Computed values

Calculations on a neutral Nb vacancy in NbWSi4 (Cmmm) (36-atom cell, from the pure elements) with optB88-vdW (remark: doubtful: it includes the strain energy of another functional's geometry) yield a formation energy of 3.33 eV.

With DFT (PBE), we obtain for Pd3Sb2Se2 (C2/m) a mean distance from Sb to its 6 nearest neighbours of 2.857 Å.

Calculations on the (11-20) surface of Cd2STe (P3m1) (4.3 Å film) with DFT (PBEsol) yield a calculated band gap of 2.31 eV.

Calculations on SnPb2SeTe2 (P-3m1, No. 164) with DFT (PBEsol) yield a volume of 30.9 Å³ per atom.

Calculations on the (110) surface of BeZnO2 (I-42d, No. 122) (4.6 Å film) with DFT (PBE) yield an electron affinity of 3.54 eV.

With PBEsol+D3(BJ), we obtain for a nanosheet of PAsO4 (Pnma, No. 62) (1 layer) a calculated smallest direct gap of 4.429 eV.

Calculations on LaScSi2O7 (C2, No. 5) with MACE-MPA-0 (machine-learned potential) yield a shear modulus (Hill average) of 57.02 GPa, a Young's modulus (Hill average) of 149.6 GPa and a Poisson's ratio (Hill average) of 0.312.

Calculations on the (001) surface of AuGa (Pnma, No. 62) (9.7 Å film) with PBE+D4 (remark: doubtful: it includes the strain energy of another functional's geometry) yield a surface energy of 1.30 J/m².

With DFT-LDA, we obtain for the (100) surface of Fe2Co (Fmmm, No. 69) (5.6 Å film) a work function of 3.95 eV.

With DFT (PBEsol), we obtain for TaMnGe4 (C2/m, No. 12) (remark: doubtful: it includes the strain energy of another functional's geometry) a formation energy of -0.07 eV per atom.

Calculations on a neutral Ta self-interstitial in half-Heusler TaRuSb (24-atom cell) with HSE06 hybrid DFT (remark: doubtful: the moment doesn't fit the electron count, so bands are partly filled on this k-mesh) yield a calculated gap between filled and empty levels of 0.000 eV, a net spin moment of the cell of 1.75 μB and a largest spin moment on one atom of 0.607 μB.

With DFT (PBEsol), we obtain for a neutral Si vacancy (site 3 of 3) in GeSi5 (I-4m2, No. 119) (30-atom cell) a mean outward shift of the defect site's first shell of neighbours of -0.313 Å and a largest shift of a host atom of 0.429 Å.

With HSE06@PBE, we obtain for InTe (R3m, No. 160) a calculated band gap of 0.67 eV. When InTe (tetragonal TlSe-type, I4/mcm) is measured, the band gap is 0.4 eV (77 K, scanning tunnelling spectroscopy).

With DFT (PBEsol), we obtain for the (010) surface of Al2PAs (Cm) (11.9 Å film) a calculated band gap of 1.06 eV.

Calculations on a nanosheet of PbSiCTe (R3m, No. 160) (1 layer) with DFT-LDA (remark: doubtful) yield an ionization energy of 4.61 eV.

With SevenNet-l3i5 (machine-learned potential), we obtain for a neutral Te vacancy in LaTeCl (Pnma) (24-atom cell, from the pure elements) a formation energy of 2.36 eV.